First-principles data

At the HSE06 level, a neutral Li-on-Ta antisite in LiSr3TaO6 in R-3c (44-atom cell) shows a calculated largest gap near EF of 3.348 eV, a calculated HOMO-LUMO gap of 2.042 eV, a total magnetic moment per cell of 4 μB and a maximum site-projected spin moment of 0.620 μB.
At the DD-r2SCANH level, neutral I(Bi) in tetragonal YBiO2I2 in P4mm, tetragonal (supercell of 24 atoms) shows a calculated largest gap near EF of 1.977 eV and a calculated HOMO-LUMO gap of 1.862 eV.
According to PBEsol, Be(Mg) (2-fold site) in monoclinic magnesium heptaboride in C2/m, monoclinic (1 out of 8) has a calculated largest gap near EF of 1.119 eV and a calculated HOMO-LUMO gap of 1.119 eV. In experiments on undoped MgB7 (Imma), the band gap is 1.9 eV (single crystal, UV-vis spectroscopy).
At the rev-vdW-DF2 level, I(S) in wurtzite cadmium sulphide in P63mc, hexagonal (1 out of 24) shows a calculated largest gap near EF of 0.980 eV and a calculated HOMO-LUMO gap of 0.000 eV. As measured, undoped CdS (greenockite, P63mc) has a band gap of 2.4 eV.